First-principles data

formula; space group; functional; formation enthalpy [eV/atom]; lab value
β-Na₂S₂; P6₃/mmc, hexagonal; r²SCAN+D4; -1.01; formation enthalpy -398 kJ/mol (powder, 298.15 K, experimental value quoted from the National Bureau of Standards tables)